Simulation summary

BaInP (space group I41md, no. 109), at 4.5 gigapascals
functional: PBEsol
V/N: 26.4 Å³ per atom

WS3 (space group P6/mmm, no. 191)
functional: PET-MAD-S 1.6 (machine-learned potential)
V/N: 27.1 Å³ per atom

LiAg3Cl4 (space group P-43m, no. 215), -3% (001) biaxial strain
functional: r2SCAN
V/N: 24.7 Å³ per atom

LaZn (space group Pm-3m, no. 221)
functional: PBE
V/N: 26.6 Å³ per atom
lab value: volume 26.37 Å³/atom (diffraction)